First-principles data

1. Hg4MgS4Te (space group No. 119): r2SCAN mass per unit volume 6.642 g/cc, mean nearest-neighbour distance 2.571 Å, unit cell dimension a 4.277 Å, c-axis lattice parameter 29.58 Å, average nearest-neighbor distance at the 4-coordinate Hg site 2.639 Å
2. ZnHg4SeTe4 (space group No. 160), -0.5% uniaxial strain parallel to [0001]: LDA calculated VBM–CBM gap 0.00 eV
3. MnFePtNi9 (space group P4mm), -2.4% biaxial strain in the (001) plane: PBEsol relative change in the (001) interplanar spacing 2.741 %
4. SnCr2CdO6 (space group No. 146): mTASK largest local spin magnetic moment μ_spin 3.122 μB
5. AgAuMn (space group No. 107): rSCAN mean density of states in a window of roughly ±0.2 eV centred on E_F 0.287 states/eV per atom, average v_F 8.757 10⁵ m/s, electron spin polarization in an energy window around E_F -7.48 %, largest local spin magnetic moment μ_spin 3.971 μB
6. TiNi2Zn (space group P4/mmm): r2SCAN (remark: without LO-TO splitting) maximum zone-center phonon frequency (no LO-TO splitting) 299 cm^-1
7. Ni4TiHf2Ge4 (space group No. 71): r2SCAN+rVV10 mean density of states in a window of roughly ±0.4 eV centred on E_F 0.400 states/eV per atom
8. cubic TaBiBa2O6 (space group No. 225), under 5 GPa pressure: rev-vdW-DF2 calculated lowest direct band-gap energy E_dir 2.632 eV; vs experimental value: TaBiBa2O6 (R-3): band gap 3.2 eV (film, 40 nm, optical absorption)
9. IrLaSbO6 (space group No. 163): r2SCAN mean density of states in a window of roughly ±0.4 eV centred on E_F 0.407 states/eV per atom, electron spin polarization in an energy window around E_F -69.67 %, largest local spin magnetic moment μ_spin 0.655 μB, energy difference ΔE with respect to the P312 ordered configuration 0.231 meV per atom
10. HgCd2BeMg2Se6 (space group No. 6): r2SCAN mean distance between the Se site and its first-shell neighbors 2.561 Å
11. Sc2FeC2 (space group C2/m): MGGAC net magnetization 0.50 Bohr magnetons per atom
12. SnLu2O (space group No. 129), +4.5% uniaxial strain parallel to [110]: HSE06 mean density of states in a window of roughly ±0.2 eV centred on E_F 0.093 states/eV per atom
13. C14H12F12I2N2 (space group No. 2), under 6 GPa pressure: HISS (remark: doubtful) directionally averaged hole effective mass (harmonic mean) 3.007 m_e
14. V2MgS4 (space group No. 44), under 4 GPa pressure: GLLB-SC calculated VBM–CBM gap 0.67 eV
15. Sn3S (space group No. 25), ε_biax = +3% in the (001) plane: vdW-DF-cx atomic volume 27.8 Å³/atom
16. Co2Nb (space group No. 194), -1.5% uniaxial strain parallel to [0001]: MACE-MPA-0 (machine-learned potential) atomic volume 12.8 Å³/atom; vs experimental value: unstrained Co2Nb (Fd-3m): volume 12.95 Å³/atom (diffraction)
17. COSe (space group No. 160), cell parameters taken from COS: rVV10 bulk elastic modulus 17 GPa
18. GaHgGd (space group No. 194), +2% uniaxial strain parallel to [1-100]: PET-OMat-S (machine-learned potential) strain energy 2.311 meV per atom, stress along the uniaxial loading direction (positive for tension) 1.526 GPa
19. CsMnSb (space group P4/nmm): LDA largest local spin magnetic moment μ_spin 3.567 μB, magnetocrystalline anisotropy K per atom (K > 0 for an easy axis) 0.172 meV per atom, K_u 0.865 MJ/m³, orbital moment m_orb of the most strongly magnetic element 0.054 μB; vs experimental value: ordered moment 4.31 μB (for Mn, at 10 K, by neutron diffraction)
20. Na3Ba3Sb2Bi (space group No. 189), under 3 GPa pressure: LDA atomic volume 30.8 Å³/atom
21. Ta5ZrB6 (space group No. 12), ε_biax = -2% in the (001) plane: PBEsol atomic volume 11.9 Å³/atom
22. Y4SSe5 (space group No. 12): EV93 effective mass of electrons 0.45 m_e
23. Co2V3 (space group No. 123), cell parameters taken from V3Ru2: PBEsol net magnetization 0.66 Bohr magnetons per atom
24. GeSiC (space group Ima2), at 3 GPa: GFN1-xTB (tight binding) mean density of states in a window of roughly ±0.2 eV centred on E_F 0.385 states/eV per atom